C10H8FNO4 (P-1): theory against experiment

Volume. Calculations give 9.34 Å³/atom with r2SCAN+rVV10. In the lab it is 10.18 Å³/atom (293 K, diffraction).